DFT results

orthorhombic Al1 Ga1 P1 Sb1 [Pmc2_1, no. 26] was studied in LAK, where its calculated bandgap energy equals 0.8 eV. Within GW (G0W0 from r2SCAN), cubic Rh1 Sn1 V1 [F-43m, no. 216] (constrained to the TaRhSn lattice) is found to have a calculated bandgap energy of 0.7 eV. Within hybrid DFT (HSE06), monoclinic Ge1 Pd4 Si3 [Pm, no. 6] is found to have a calculated bandgap energy of 0.0 eV. Within DFT-PBEsol, monoclinic potassium hydrosulfide [P2_1/m, no. 11] is found to have a calculated bandgap energy of 3.2 eV. tetragonal K1 Li2 Rb1 Se2 [P4mm, no. 99] (constrained to the RbKLi2S2 lattice) was studied in hybrid DFT (HSE06), where its calculated bandgap energy equals 3.9 eV. Within hybrid DFT (HSE06), rhombohedral Ga2 Mg3 O6 [R3m, no. 160] (ε_biax = -1.6% in the (0001) plane) is found to have a calculated bandgap energy of 4.5 eV. SiGe9 [I-4m2] (-0.8% uniaxial strain along [110]) was studied in DFT (LDA), where its calculated bandgap energy equals 0.4 eV. Experiment gives unstrained Ba1 O3 Sb1 (breathing-distorted cubic perovskite, Fm-3m) a smallest direct gap of 2.54 eV (powder, 300 K, diffuse reflectance spectroscopy). rhombohedral Ba1 O3 Sb1 [R-3, no. 148] (constrained to the BaBiO3 lattice) was studied in HSE12s, where its calculated bandgap energy equals 1.6 eV. orthorhombic Mg3 S2 Se1 [Immm, no. 71] was studied in evGW0@r2SCAN, where its calculated bandgap energy equals 3.9 eV. monoclinic Bi2 S1 Sb2 Se1 Te4 [Cm, no. 8] (+2% uniaxial strain parallel to [001]) was studied in HSE06+D3(BJ), where its calculated bandgap energy equals 0.7 eV. Within evGW0@PBEsol, monoclinic Cd5 S4 Se2 Zn1 [Cm, no. 8] is found to have a calculated bandgap energy of 1.8 eV. Within hybrid DFT (HSE06), SrCaO2 [P4/mmm] is found to have a calculated bandgap energy of 4.9 eV. Within N12-SX, ZnInAsSe [R3m] is found to have a calculated bandgap energy of 1.1 eV. Within DFT-PBEsol, orthorhombic Sc2 Si1 [Cmcm, no. 63] (constrained to the Y2Si lattice) is found to have a calculated bandgap energy of 0.0 eV. In experiments on unstrained AlN (zinc blende, F-43m), the band gap is 5.34 eV (indirect). zinc-blende aluminum nitride (-1% uniaxial strain parallel to [110]) was studied in evGW0@r2SCAN, where its calculated bandgap energy equals 5.2 eV. Within WC, CoPt2Ni [P2/m] (-1.2% biaxial strain in the (001) plane) is found to have a calculated bandgap energy of 0.0 eV. Within hybrid DFT (HSE06), InZr3 [I4/mmm] is found to have a calculated bandgap energy of 0.0 eV. In the lab, Ag1 C1 N1 S1 (C2/c) shows a band gap of 3.4 eV (powder, nanostructure, diffuse reflectance). orthorhombic Ag1 C1 N1 S1 [Pnnm, no. 58] (ε_biax = +1.5% in the (001) plane) was studied in r2SCAN+D3(BJ)+SOC, where its calculated bandgap energy equals 2.7 eV. Within hybrid DFT (HSE06), Sn6SiO8 [F-43m] (at 10 GPa) is found to have a calculated bandgap energy of 1.2 eV. Within WC, orthorhombic Ge1 O4 Si1 [Cmmm, no. 65] (under an applied pressure of 9 GPa) is found to have a calculated bandgap energy of 3.6 eV. tetragonal Ag2 Mg1 S4 Si1 [I-42m, no. 121] was studied in vdW-DF2, where its calculated bandgap energy equals 1.2 eV. monoclinic Pt1 S1 Se3 Zr1 [Pm, no. 6] was studied in HSE06+D3(BJ), where its calculated bandgap energy equals 0.8 eV. monoclinic Ge3 O4 [P2_1/c, no. 14] (ε = +1.5% along [001], all other strain components zero) was studied in mTASK, where its calculated bandgap energy equals 3.6 eV. Within evGW0@PBEsol, monoclinic Cl2 F1 O1 P1 [P2_1/c, no. 14] is found to have a calculated bandgap energy of 9.2 eV.